Computed values

DFT-PBEsol run on Pd9MgZn2 (P-3m1) finished: volume = 14 Å³/atom
DFT-PBEsol run on In3AlAs2P2 (Cmm2) finished: volume = 25 Å³/atom
DFT-HSE06 run on L21 MnCo₂Sb finished: volume = 13 Å³/atom
DFT (LDA) run on Ba₂Zn₄Al₂SiGe (Amm2, #38), -2.25% uniaxial strain along [001] finished: volume = 20 Å³/atom
PBEsol+U run on MgPb3S4 (C2/m) finished: volume = 24 Å³/atom
r2SCAN+SOC run on Au₆TeSe₆ (R3̄m, #166) finished: volume = 24 Å³/atom
DFT-PBEsol run on Tl₂CdGeS₄ (I4̄2m, #121) finished: volume = 24 Å³/atom
PET-MAD-S 1.6 (machine-learned potential) run on YLu3C2F4 (Cm) finished: volume = 15 Å³/atom
DFT-PBEsol run on ordered In₀.₇₅Al₀.₂₅Bi (P4̄m2, #115) finished: volume = 36 Å³/atom
DFT-HSE06 run on Ga2AlAsSb2 (I-4m2), -2% uniaxial strain along [110] finished: volume = 21 Å³/atom
DFT-HSE06 run on Ba₂LaRuO₆ (R3̄, #148) (remark: not the ground state) finished: volume = 16 Å³/atom [measured: Ba2LaRuO6 (P-1): volume = 15.59 Å³/atom (diffraction)]
DFT-r2SCAN run on NaInS₂ (P3̄m1, #164) finished: volume = 21 Å³/atom [measured: NaInS2 (R-3m): volume = 20.76 Å³/atom (diffraction)]
PET-MAD-S 1.6+D3(BJ) (machine-learned potential) run on ordered AlAs₀.₂Sb₀.₈ (Cm, #8) finished: volume = 28 Å³/atom
DFT-PBEsol run on Ga₅AlP₄Sb₂ (Pmm2, #25), -0.75% biaxial strain in the (001) plane finished: volume = 23 Å³/atom
mBEEF run on BaIrNiCu (R3m, #160), +1.6% biaxial strain in the (0001) plane finished: volume = 21 Å³/atom
r2SCAN+rVV10 run on NaInSe₂ (P3̄m1, #164) finished: volume = 24 Å³/atom [measured: NaInSe2 (R-3m): volume = 23.79 Å³/atom (diffraction)]
DFT-PBEsol run on ZnHgTi2O6 (R3), +1.2% uniaxial strain along [0001] finished: volume = 11 Å³/atom
r2SCAN50 run on Li₂HgSiSe₄ (I4̄, #82) finished: volume = 24 Å³/atom
r2SCAN+rVV10 run on Si₂GeSSe₅ (P3m1, #156) finished: volume = 22 Å³/atom
SevenNet-0 (machine-learned potential) run on K₃SbTe₃ (R3m, #160) finished: volume = 42 Å³/atom [measured: K3SbTe3 (P213): volume = 40.09 Å³/atom (diffraction)]
DFT-HSE06 run on Zr₂PdSb₃ (P4̄m2, #115) finished: volume = 22 Å³/atom
SevenNet-0 (machine-learned potential) run on In₃Al₂GaSb₆ (P31m, #157), +1.5% biaxial strain in the (0001) plane finished: volume = 34 Å³/atom
DFT-r2SCAN run on LiAuH₂ (R3̄m, #166), -1.5% uniaxial strain along [0001] finished: volume = 11 Å³/atom
DFT (LDA) run on LaYCo (Immm, #71), at 8 GPa finished: volume = 21 Å³/atom